Within r2SCAN meta-GGA, rhombohedral MgGe3S2Se2 (space group R-3m, No. 166) (remark: doubtful: two programs disagree under PBEsol) is found to have a c lattice constant of 37.98 angstrom. ZrNbGa2Sb2 (space group P4mm) was studied in r2SCAN meta-GGA (remark: without LO-TO splitting), where its top zone-centre optical mode equals 211 cm⁻¹. Within HSE06 hybrid DFT, monoclinic ZnCd2Se3 (space group Cc, No. 9) is found to have a calculated lowest direct band-gap energy E_dir of 1.750 eV. Experimentally, ZnCd2Se3 (alloy, P63mc) has a band gap of 1.99 eV (295 K, photoluminescence). Within r2SCAN+rVV10, B2 CoAl is found to have a volume of 11.2 Å³/atom. Within HSE06 hybrid DFT, Sc2Ru3In (space group Cmmm) (remark: without LO-TO splitting) is found to have a top zone-centre optical mode of 260 cm⁻¹. Within DFT (PBEsol), C54 TiSi2 (space group Fddd, No. 70) is found to have an intrinsic resistivity at 300 K of 10.8 micro-ohm cm. In experiments on it, the resistivity is 16.9 μΩ cm (295 K). Within r2SCAN meta-GGA, tetragonal HfTiSi2O8 (space group I-4m2, No. 119) (on the lattice of HfSnSi2O8) is found to have a mean nearest-neighbour distance of 1.713 angstrom and a mean distance d_avg of the 8 nearest atoms from the Ti site of 2.156 angstrom. orthorhombic InAl3Sb2As2 (space group Amm2, No. 38) was studied in SevenNet-0 (machine-learned potential), where its formation energy per atom equals -0.28 eV atom⁻¹. Within r2SCAN+D3(BJ), ZnN6 (space group P21/c) (-1.5% uniaxial strain along [010]) is found to have an E_strained − E_unstrained of 0.232 meV per atom and a stress along the uniaxial loading direction (positive for tension) of -0.357 GPa. Within DD-r2SCANH, tetragonal LaOI (space group P4/nmm, No. 129) is found to have a calculated lowest direct band-gap energy E_dir of 5.357 eV. In experiments on it, the band gap is 4.82 eV (powder, diffuse reflectance). Within DFT (PBEsol), tetragonal ZnMoO4 (space group I4_1/a, No. 88) (at 8 GPa) is found to have a calculated band-gap energy of 1.36 eV. Experimentally, ZnMoO4 (wolframite, P2/c) at ambient pressure has a band gap of 3.22 eV. Within PET-OMat-S (machine-learned potential), tetragonal Ti6MoWCo4 (space group I4/mmm, No. 139) is found to have a formation energy per atom of -0.28 eV atom⁻¹. AuAsO4 (space group C2/c) was studied in r2SCAN+D3(BJ)-ATM, where its average electronic part of the relative permittivity equals 4.048 and its directionally averaged long-wavelength refractive index equals 2.012. monoclinic MgV2S6 (space group C2/m, No. 12) was studied in r2SCAN+rVV10, where its calculated band-gap energy equals 0.88 eV. cubic Sc6Sn2C (space group Fm-3m, No. 225) was studied in HSE06 hybrid DFT, where its K0 equals 82 GPa. Within vdW-DF2, trigonal SnSc4Se7 (space group P-3m1, No. 164) is found to have a calculated band-gap energy of 0.93 eV.